As measured, TiO2 (P42/mnm) has a volume of 10.40 Å³/atom (diffraction). Calculations on titanium dioxide(B) (space group C2/m, No. 12) with r²SCANh yield an average volume per atom of 11.8 Å³/atom.